Calculated properties

lithium indate (LiInO2) in I41/amd, #141, (110) surface, 6.1 Å thick layer; DFT (PBEsol); EA: 3.78 eV
SnSi5 in P3m1, #156, (11-20) surface, film thickness: 4.0 Å, termination: H; DFT (LDA); EA: 3.17 eV
InRbBr4 in P21/c, #14, (010) surface, 3.6 Å thick layer; DFT (r2SCAN); EA: 3.75 eV
SnHfS4 in C2/m, #12, 2D sheet, 1-layer slab; DFT (LDA); EA: 6.57 eV
WSSe in R3m, #160, 2D sheet, 1-layer slab; rSCAN (remark: doubtful); EA: 3.36 eV
Sn2CaMg2S5 in I4/mmm, #139, (100) surface, 8.0 Å thick layer; DFT (PBE); EA: 3.24 eV
caesium hexafluoronickelate(IV) (Cs2NiF6) in Fm-3m, #225, (110) surface, 9.4 Å thick layer; DFT (PBEsol); EA: 6.04 eV
ordered MgS0.8Se0.2 in R3m, #160, (11-20) surface, 6.0 Å thick layer; DFT (r2SCAN); EA: 2.75 eV
BaTeS2 in P-421m, #113, (100) surface, 7.2 Å thick layer; HSE06@PBE; EA: 3.66 eV
diamond-cubic Ge in Fd-3m, (001) surface, 13.0 Å film, hydrogen-capped; DFT (PBE); EA: 3.98 eV
zinc blende gallium bismide, (110) surface, 9.0 Å thick layer; DFT (PBE); EA: 3.91 eV
ordered Ge0.5Si0.5O2 in P21212, #18, (010) surface, 9.4 Å thick layer; DFT (PBE); EA: 4.36 eV
ordered Ba0.5Sr0.5FCl in Imma, #74, (110) surface, 6.5 Å thick layer; PBE+D4; EA: 1.49 eV
ordered Sc0.5Al0.5N in P4/mmm, #123, (110) surface, 4.3 Å thick layer; DFT (PBEsol); EA: 2.46 eV
Ga6TeSe5, 2D sheet; DFT (PBE) (remark: doubtful); EA: 3.75 eV
ordered ZnSe0.8Te0.2 in I-4m2, #119, (100) surface, 6.2 Å thick layer; DFT (LDA); EA: 3.80 eV
ZnMg2O3 in P-3m1, #164, (11-20) surface, 7.5 Å thick layer; PBE+D3; EA: 3.44 eV
2H-MoTe2 in P63/mmc, sheet, 1 layer; DFT (LDA); EA: 3.98 eV [experiment: MoTe2 (P63/mmc): electron affinity 4.14 eV (film, 5.6 nm, UPS valence edge combined with the Tauc gap)]
2H-tungsten(IV) telluride, 2D sheet, 1-layer slab; vdW-DF-cx; EA: 3.74 eV
Hf3SeS4Te, 2D sheet; PBE0@PBE; EA: 4.27 eV
bridgmanite (magnesium metasilicate) in Pnma, #62, (100) surface, 9.9 Å thick layer; DFT (PBE); EA: 2.95 eV
ordered In0.4Al0.6P0.8As0.2 in R3m, #160, (11-20) surface, 8.0 Å thick layer; DFT (LDA); EA: 4.22 eV
InAlSb2 in I-42d, (110) surface, 6.7 Å film; DFT (PBEsol); EA: 4.68 eV
CuPt-ordered In0.5Ga0.5Sb in R3m, #160, (11-20) surface, 11.4 Å thick layer; AM05; EA: 4.04 eV